revPBE gives tetragonal Ba4Ga4Se12Sn [P-421c] a unit-cell edge length a of 14.120 Å and a cell parameter along the c axis of 6.634 Å. Measurements on it find a = 13.607, c = 6.51 Å (153 K, diffraction).

optB88-vdW predicts that monoclinic tungsten tetrachloride (WCl4) [C2/m] has a unit-cell edge length a of 11.754 Å, a unit-cell edge length b of 6.481 Å, a cell parameter along the c axis of 8.147 Å and a beta of 131.39 °. As measured, WCl4 (C2/m) has a = 11.782, b = 6.475, c = 8.062 Å (single crystal, single-crystal X-ray diffraction, on the paper's own axes).

optB86b-vdW predicts that cristobalite-type boron phosphate has a unit-cell edge length a of 4.324 Å and a cell parameter along the c axis of 6.691 Å. As measured, it has a = 4.345, c = 6.641 Å (powder, 295 K, X-ray diffraction).

AM05 gives alpha-samarium a unit-cell edge length a of 3.595 Å and a cell parameter along the c axis of 25.940 Å. Experimentally, it has a = 3.628, c = 26.231 Å (Sm type, 298 K).